DFT results

Within DFT-HSE06, SnCl2F in I4/mmm is found to have a theoretical energy gap of 2.27 eV.
ordered Pd4Se0.5S0.5 in #81 was studied in BEEF-vdW, where its average DOS within approximately ±0.2 eV of the Fermi level equals 0.504 states/eV per atom.
PbO2 in Pnma (+0.75% biaxial strain in the (010) plane) was studied in DFT-r2SCAN (remark: doubtful: the average over energy may be far from the value at the Fermi level itself, and can even change the other way), where its average DOS within approximately ±0.4 eV of the Fermi level equals 0.565 states/eV per atom.
Ru in #166 was studied in BEEF-vdW, where its average DOS within approximately ±0.2 eV of the Fermi level equals 0.952 states/eV per atom and its mean Fermi speed equals 5.124 10⁵ m/s.
Within r2SCAN+D4, C22H24S2 in #2 (at p = 0.5 GPa) is found to have a cell volume per atom of 8.8 Å^3/atom. In the lab, C22H24S2 (P-1) at ambient pressure shows a volume of 9.79 Å³/atom (300 K, diffraction).
Cu2Al5 in I4/mmm (-1.5% biaxial strain in the (100) plane) was studied in DFT-r2SCAN, where its unit-cell edge length c equals 25.64 Å, its mass density equals 4.351 g/cc, its mean nearest-neighbor separation equals 2.622 Å, its minimum first-shell distance around Cu equals 2.526 Å, its d_max from Cu to its first coordination shell equals 2.842 Å and its ε⊥ (normal to the (100) plane) equals 1.990 %.
Within r2SCAN+rVV10, VSnTeS2Se in #8 is found to have an avg. NN distance at the V site (6 neighbors) of 2.551 Å.
Within DFT-r2SCAN, KPbBr3 in #62 is found to have an electron effective mass m* of 0.67 m_0.